We ran r2SCAN on C15 ZrCr₂ and found that its Poisson's ratio (Hill average) is 0.377, its longitudinal speed of sound in a polycrystal is 5.989 km/s, its transverse speed of sound in a polycrystal is 2.658 km/s and its elastic Debye temperature is 363.1 K.

When Hf₂FeNi₉ (P4/mmm, No. 123) is calculated with r2SCAN+rVV10, the density of states within about 0.4 eV of the Fermi level is 0.348 states/eV per atom, the spin polarisation near the Fermi level is -48.77 % and the largest spin moment on one atom is 3.354 μB.

When Tl2MgBr2Cl2 (I4/mmm) is calculated with PBEsol, the mean electron mass is 0.44 m_e.

When Sb₂Se₂Te (R3m, No. 160) (+1.2% shear deformation between [112̄0] and [0001]) is calculated with rev-vdW-DF2, the calculated smallest direct gap is 0.307 eV.

We ran LAK on HfZr3S6Se2 (R-3m) and found that its hole mass (harmonic mean over directions) is 0.515 m_e.

When PbHg₄SSe₄ (R3m, No. 160) is calculated with HSE06, the calculated band gap is 0.00 eV.

We ran HLE16 on PbHgZn₂Te₂Se₂ (P1, No. 1) and found that its calculated band gap is 1.28 eV.

When TiFe₂Sn (P4/mmm, No. 123) is calculated with MACE-MPA-0 (machine-learned potential), the bulk modulus is 137 GPa.

When 2H-CuCrO₂ (up-up-down-down spin configuration) is calculated with AM05, the net moment is 0.00 μB/atom.

When wurtzite-derived Mg₂PN₃ (uniaxial strain ε = +1.5% along [001]) is calculated with HSE06, the calculated smallest direct gap is 5.852 eV, the median energy of the optical transitions is 10.95 eV, the energy relative to the unstrained cell is 1.113 meV/atom and the uniaxial stress, positive in tension is 2.335 GPa.

We ran HSE06 on NiNa₂Mn₂O₆ (R3, No. 146) (remark: doubtful) and found that its mean electron mass is 5.55 m_e.

We ran Stillinger-Weber (force field) on Zn₃Se₂Te (I4̄m2, No. 119) and found that its volume is 24.7 Å³/atom.

We ran TM on LuLiSSe (C2/m, No. 12) (remark: doubtful) and found that its hole mass (harmonic mean over directions) is 0.483 m_e.

When Ir₁₂Co₂Ni (I4/m, No. 87) ((001) biaxial strain, ε = +1.6%) is calculated with vdW-DF-cx, the density of states within about 0.4 eV of the Fermi level is 1.188 states/eV per atom, the spin polarisation near the Fermi level is -1.16 % and the largest spin moment on one atom is 0.887 μB.

When Mg₂SnSiN₄ (I4̄, No. 82) (uniaxial strain ε = +2% along [001]) is calculated with PBEsol, the volume is 12.3 Å³/atom.

When cubic LaAlO₃ ((001) biaxial strain, ε = +1%) is calculated with HSE06@PBE, the calculated band gap is 4.96 eV. As measured, unstrained LaAlO3 (R-3c) has a band gap of 5.6 eV (single crystal, optical measurement).